Simulation summary

| formula | space group | system | method | remark | result | observed |
|---|---|---|---|---|---|---|
| In8P3As5 | P2 | - | LAK | - | electron effective mass m* 0.06 mₑ | - |
| ordered AuCl0.5Br0.5 | R-3m | - | LDA | - | single-crystal elastic constant C44 -8.23 GPa | - |
| Pb2TiSnO6 | I4mm | +1.6% (001) biaxial strain | LDA | doubtful | orientationally averaged effective hole mass (harmonic average) 1.603 mₑ | - |
| SrRu2As2 | I4/mmm | [100] axis strained by -3%, remaining dimensions unchanged | PBEsol | - | lowest optical phonon frequency at Γ (imaginary shown as negative) 110.9 1/cm | - |
| SrNiSi2O6 | C2/c | on the lattice of CaNiSi2O6 | PBE | - | average distance from each atom to its closest neighbor 1.747 angstrom; average nearest-neighbor distance at the 8-coordinate Sr site 2.572 angstrom | - |
| galena (PbS) | Fm-3m | - | optB88-vdW | - | volume 26.8 Å3/atom | volume 25.86 Å³/atom (120 K, diffraction) |
| GaB5N6 | P-62m | - | PET-OMAD-S+D3(BJ) (machine-learned potential) | - | volume 9.4 Å3/atom | - |
| w-BN | P63mc | +1.12% shear strain between [1-100] and [11-20] | non-SCC DFTB (tight binding) | - | lowest optical phonon frequency at Γ (imaginary shown as negative) 461.5 1/cm | - |
| ZrVC2 | P4/mmm | - | PBEsol | - | E_f -0.51 eV per atom | - |
| Ta4C5 | I4/m | +1% (001) biaxial strain | SevenNet-l3i5 (machine-learned potential) | - | volume 12.4 Å3/atom | - |
| ordered Ge0.75Sn0.25 | P-4m2 | - | PBE | - | E_f 0.04 eV per atom | - |
| NiO | R-3m | - | rSCAN | - | largest local magnetic moment (spin contribution) 1.557 Bohr magnetons | ordered moment 1.8 μB (NaCl type, rhombohedrally distorted, for Ni) |